Computed values

## boron nitride (BN) (space group No. 160)
DFT-r2SCAN results
remark: without LO-TO splitting
top optical phonon: 1270 cm⁻¹
expt.: BN (hexagonal, AA' stacking, P63/mmc): highest zone-centre phonon = 1366 cm⁻¹ (Raman spectroscopy)

## Ca3OC2N4 (space group No. 164)
DFT-r2SCAN results
remark: without LO-TO splitting
top optical phonon: 2243 cm⁻¹

## Si3H3OBr7·H2O (space group No. 1)
r²SCAN+D4 results
remark: without LO-TO splitting
top optical phonon: 3785 cm⁻¹

## AlY3O6 (space group No. 36)
DFT-HSE06 results
remark: without LO-TO splitting
top optical phonon: 760 cm⁻¹

## antimony telluroiodide (SbTeI) (space group No. 156)
r²SCAN+rVV10 results
remark: without LO-TO splitting
top optical phonon: 181 cm⁻¹

## CoO(OH) (space group Pmn21)
r²SCAN+rVV10 results
remark: without LO-TO splitting
top optical phonon: 1659 cm⁻¹

## scandium oxybromide (ScOBr) (space group No. 59)
r²SCAN+rVV10 results
remark: without LO-TO splitting
top optical phonon: 583 cm⁻¹

## SbAsCl2F6 (space group Pmmn)
r²SCAN+D4 results
remark: without LO-TO splitting
top optical phonon: 669 cm⁻¹